Simulation summary

| Formula | Symmetry | System | measured | Method | Result |
|---|---|---|---|---|---|
| tetragonal ordered Zr0.5Ti0.5O2 | P-42_1m | - | Zr0.5Ti0.5O2 (alloy, Pbcn): band gap 3.65 eV (diffuse reflectance at room temperature) | HSE06 | theoretical band gap 3.92 eV |
| tetragonal CHf3N2Nb (100) surface | I4mm | 11.2 Å film | - | HSE06 | work function 2.97 eV |